We ran the bands' velocities (r2SCAN, with PBEsol's spin-orbit correction) on Y4SnN3 [P63/mmc] and found that its plasma energy ħω_p calculated with r2SCAN, including any SOC shift is 3.30 eV.

When CdAlBiTe [No. 29] is calculated with r2SCAN+rVV10, the volume per atom is 33 Å3/atom.

We ran r²SCAN on ScTiNi₂Sn₂ [No. 160] and found that its magnetic moment is 0.0 μB per atom.

When CuCdSeI [No. 33] is calculated with r2SCAN+rVV10, the B0 is 43 GPa.

We ran r2SCAN, harmonic on TlV₅Se₈ [No. 8] and found that its maximum phonon frequency (r2SCAN) is 307 cm⁻¹, its min. cell-doubling phonon freq. (r2SCAN, imaginary as negative) is 16 cm⁻¹, its ratio of upper to lower edge energy of the lowest-energy phonon gap with the r2SCAN meta-GGA (taken as 1 if gapless) is 1, its one-dimensional root-mean-square displacement of thallium at 0 K from r2SCAN is 0.0561 Å, its mean vibration frequency of thallium atoms with the r²SCAN meta-GGA is 30 cm⁻¹ and its r²SCAN average force constant of thallium is 14 N/m.

We ran r²SCAN on the (130) surface of Al2Se2S [Imm2] and found that its γ_surf is 0.5 J/m².

When PtInGe [No. 64] is calculated with r²SCAN, the formation energy is -0.4 eV/atom.

We ran r²SCAN on Ti₄AlBN₂ [No. 194] and found that its magnetic moment is 0.0 μB per atom.

We ran isotropic Eliashberg theory in r2SCAN on NbCuSi [No. 62] (spin-orbit: if heavy) and found that its isotropic Eliashberg Tc (r2SCAN, SOC-corrected where applicable) is 0.0 K.

We ran HSE06 on Y9Ga5S21 [R3] and found that its volume per atom is 21 Å3/atom.

When Sr2Cu2ZrSe5 [C2/m] (gap: HSE06, wavelength: 589, thickness: 500) is calculated with r2SCAN with independent particles and HSE06's gap, the polarization anisotropy of the absorption onset is 0.29 eV, the α at λ = 589 nm is 4.97 per μm, the maximum theoretical power conversion efficiency (PCE) of a solar absorber layer 500 nm thick is 17.8 % and the high-frequency dielectric constant ε∞ in the independent-particle approximation is 8.73.

We ran Boltzmann equation in r2SCAN on chalcopyrite MgGeAs₂ and found that its wave-like tunneling fraction of the lattice thermal conductivity at 300 K from the Boltzmann transport equation with r2SCAN is 0.97 %, its κph anisotropy ratio (max/min, 300 K, r2SCAN-BTE) is 1.12, its lowest directional κL at 300 K (r2SCAN) is 15.2 W m⁻¹ K⁻¹, its average phonon linewidth-to-frequency ratio at 300 K from the Boltzmann transport equation with r2SCAN is 0.60 % and its average κL at 300 K (BTE, r2SCAN) is 15.85 W m⁻¹ K⁻¹.

We ran r²SCAN on CaCuSi₂ [No. 63] and found that its TDDFT reflectance at 58.4 nm is 2.2 %, its TDDFT reflectance at 30.4 nm is 0.91 %, its TDDFT absorption depth at 58.4 nm is 36.0 nm, its TDDFT absorption depth at 30.4 nm is 24.9 nm and its optical penetration depth at 30.4 nm divided by that at 58.4 nm is 0.69.

We ran r2SCAN+rVV10, harmonic on In₂PbTe [No. 122] and found that its r2SCAN frequency of the lowest optical mode at Γ (negative values denote imaginary frequencies) is 18 cm⁻¹, its ω_max(Γ) (r2SCAN, no LO-TO splitting) is 165 cm⁻¹, its min. cell-doubling phonon freq. (r2SCAN, imaginary as negative) is 17 cm⁻¹, its most negative vibrational frequency with the r2SCAN meta-GGA (0 if all frequencies are real) is 0 cm⁻¹, its maximum phonon frequency (r2SCAN) is 165 cm⁻¹ and its average phonon frequency (r2SCAN) is 94 cm⁻¹.

When MgZrO₃ [No. 148] is calculated with DD-RSH-CAM with spin-orbit coupling, the calculated Eg^dir − Eg (DD-RSH-CAM) is 0.03 eV.

When Ba₂Au₃ [No. 63] is calculated with r²SCAN, the magnetic moment is 0.0 μB per atom.

When AgSbTeO6 [P-31c] is calculated with perturbation theory (r2SCAN), the electronic dielectric constant supplied to AMSET is 4.0.

When BaCaTi2O6 [I4mm] is calculated with DD-r2SCANH with spin-orbit coupling, the offset of the lowest direct gap above the band gap computed with DD-r²SCANH is 0.00 eV.

When RbAgHfTe3 [P21/m] is calculated with strained cells' stresses (r2SCAN+rVV10), the longitudinal elastic modulus (AMSET input) is 46 GPa.

In experiments on SrAl2O4 (P21), the volume is 13.71 Å³/atom (diffraction). When α-SrAl₂O₄ is calculated with HSEsol, the volume per atom is 13 Å3/atom.

When Ti₃SnO [No. 63] is calculated with Eliashberg theory (on r2SCAN's linear response, with PBEsol's spin-orbit correction), the ξ_clean (r²SCAN, incl. spin-orbit coupling correction, if any) is 28 nm, the r2SCAN λ⟨ω²⟩ with spin-orbit correction where applied is 458 meV² and the logarithmic average phonon frequency ω_log is 17.3 meV.

When NaPtGaO₄ [No. 74] is calculated with r²SCAN, the B0 is 143 GPa.

We ran r²SCAN on SrCaTiNbO₆ [No. 216] and found that its calculated density is 4.91 g cm⁻³, its formation energy ΔEcp relative to the most competing phases is 49 meV per atom, its cohesive energy is 6.45 eV/atom and its DOS at the Fermi level is 0.21 per eV per atom.

We ran r²SCAN on MgGa₂O₄ [No. 91] and found that its volume per atom is 10 Å3/atom.

When the (100) surface of BaPt2 [Fd-3m] is calculated with r²SCAN, the γ_surf is 0.9 J/m².

We ran PBEsol, with the gap widened to HSE06's on Al₄CON₂ [No. 121] and found that its high-frequency dielectric constant with the band gap corrected to the HSE06 value is 4.5 and its static dielectric constant with the band gap corrected to the HSE06 value is 9.1.

When Cr₂F₅ [No. 15] is calculated with r²SCAN, the calculated density is 3.71 g cm⁻³, the formation energy ΔEcp relative to the most competing phases is 28 meV per atom and the cohesive energy is 4.55 eV/atom.

When HgMoN₂ [No. 186] is calculated with r2SCANh, the calculated bandgap is 0.0 eV.

When In₃CrO₆ [No. 148] is calculated with r²SCAN (remark: without scattering by spins), the lattice thermal conductivity along the a axis at 300 K from the Boltzmann transport equation with r2SCAN is 14.39 W m⁻¹ K⁻¹, the b-axis κl at T = 300 K obtained by solving the BTE with the r²SCAN functional is 14.39 W m⁻¹ K⁻¹, the c-axis phonon thermal conductivity κph at T = 300 K (Boltzmann transport equation, r²SCAN meta-GGA) is 12.15 W m⁻¹ K⁻¹, the average lattice thermal conductivity κL at 300 K without isotope scattering (Boltzmann transport equation, r2SCAN) is 13.65 W m⁻¹ K⁻¹ and the LTC in the direction of easiest heat flow at 300 K from the phonon Boltzmann equation at the r2SCAN level is 14.39 W m⁻¹ K⁻¹.

We ran r2SCAN+D4 on dehydroxylated pyrophyllite (Al₂Si₄O₁₁) [No. 2] and found that its magnetic moment is 0.0 μB per atom.

When Na2Cu5Si4O14 [P-1] is calculated with r2SCAN+U, with HSE06's ε∞, the highest zone-centre phonon wavenumber with the longitudinal-optical (LO) correction is 1091 cm⁻¹.

We ran r²SCAN on the (101) surface of Y2SiSe [I41/amd] and found that its work function is 3.4 eV.